DFT results

At the DFT-PBEsol level, CaO8P2Sn [C2/m] (remark: without LO-TO splitting) shows a highest optical phonon frequency at Γ of 1191 cm^-1.
According to hybrid DFT (HSE06), Cd4ScZr3 [I4mm] (remark: without LO-TO splitting) has a highest optical phonon frequency at Γ of 234 cm^-1.
According to DFT (r2SCAN), Cd3HgS2Se2 [R3m] (remark: without LO-TO splitting) has a highest optical phonon frequency at Γ of 284 cm^-1.
At the PET-MAD-S 1.6 (machine-learned potential) level, F6Na3Zn [C2/m] (remark: without LO-TO splitting) shows a highest optical phonon frequency at Γ of 501 cm^-1.
According to DFT-PBEsol, Au3Zr [P63/mmc] (remark: without LO-TO splitting) has a highest optical phonon frequency at Γ of 176 cm^-1.
According to GFN1-xTB (tight binding), zirconium trisulfide [P21/m] (under uniaxial strain of -3% in the [010] direction) (remark: doubtful: it relaxed to a cell whose proportions differ from the given one's by over 8%; without LO-TO splitting) has a highest optical phonon frequency at Γ of 483 cm^-1. When unstrained ZrS3 (P21/m) is measured, the highest zone-centre phonon is 525 cm⁻¹ (Raman).
At the DFT-PBEsol level, Al2InN4Sc [P2/m] (remark: without LO-TO splitting) shows a highest optical phonon frequency at Γ of 661 cm^-1.
At the DFT (r2SCAN) level, AlF6NaTl2 [Fm-3m] (remark: without LO-TO splitting) shows a highest optical phonon frequency at Γ of 553 cm^-1.
According to rVV10, PbS2Zn [Pmn21] (remark: without LO-TO splitting) has a highest optical phonon frequency at Γ of 326 cm^-1.
At the PET-OMAD-S (machine-learned potential) level, AgAsBa [P-6m2] (remark: without LO-TO splitting) shows a highest optical phonon frequency at Γ of 170 cm^-1.
At the DFT (r2SCAN) level, ilmenite-type MnO3Zn (remark: without LO-TO splitting) shows a highest optical phonon frequency at Γ of 688 cm^-1.
According to DFT (r2SCAN), MgO6Sc2Zr [R3] (remark: without LO-TO splitting) has a highest optical phonon frequency at Γ of 665 cm^-1.